Calculated properties

ZnK2Te2 in Ibam | r²SCAN+rVV10 | volume 34.7 Å³/atom
Sc2Ni2O5 in Cmcm | r²SCAN+U | volume 10.2 Å³/atom
Co2CuGe3 in P21/c | r2SCAN | maximum local magnetic moment 0.99 μB | magnetization 0.00 T | modulus of the electron spin polarization P(EF) 0.00 %
Bi2CoO5 in P21 | r²SCAN+U+rVV10 | density ρ 8.96 g cm⁻³ | ΔE vs. competing phases 23 meV atom⁻¹
FeMnCeCaO6 in P2_1 | r2SCAN (remark: the magnetic order is undecided) | maximum local magnetic moment 3.77 μB | magnetization 0.00 T | modulus of the electron spin polarization P(EF) 0.00 % | energy of the lowest non-ferromagnetic order relative to the ferromagnetic state -92.9 meV per magnetic atom
MgSc2MoO6 in R3 | r2SCAN | E_form -3.06 eV/atom
Mo2TiTe4 in C2/m, double counting: fixed, bands: r2scan, kelvin: 600 | r²SCAN+DMFT at 600 K with a fixed double counting | magnetic-ion share of the DMFT DOS at the gap edge where that share is smaller (0 if gapless or if a wide band sets the gap) 0.00 %
Ru3S in P4/nmm | r²SCAN+rVV10 | E_form -0.06 eV/atom
CrV2H6 in Immm | PBEsol | volume 5.9 Å³/atom
Sc2Cd2Ba3P2O5 in I4/mmm | r2SCAN | bulk elastic modulus 82 GPa
Al2O3 in C2/m | r²SCAN+U | volume 8.8 Å³/atom [experimental value: volume 9.37 Å³/atom (diffraction)]
K2ZnSb2Te5 in Pnma | HSEsol | volume 33.8 Å³/atom
Ta2Ti3N4 in C2 | r2SCAN | density ρ 9.63 g cm⁻³ | ΔE vs. competing phases 52 meV atom⁻¹ | cohesive energy Ec 7.05 eV/atom | D(EF) 0.45 per eV per atom
Ti2SnO4 in P21 | r²SCAN+U+rVV10 (remark: the magnetic order is undecided) | magnetic moment per atom 0.01 μB/atom
RuKO3 in R-3 | r2SCAN | E_form -1.40 eV/atom
Bi2IrO6 in R3 | r2SCAN | volume 15.0 Å³/atom